Compound & Symmetry & Theory & Average volume per atom [Å³ per atom] & experiment \\
\hline
FeNaCs$_{2}$F$_{6}$ & Fm$\bar{3}$m & SevenNet-0 (machine-learned potential) & 17.5 & volume 16.68 Å³/atom (diffraction) \\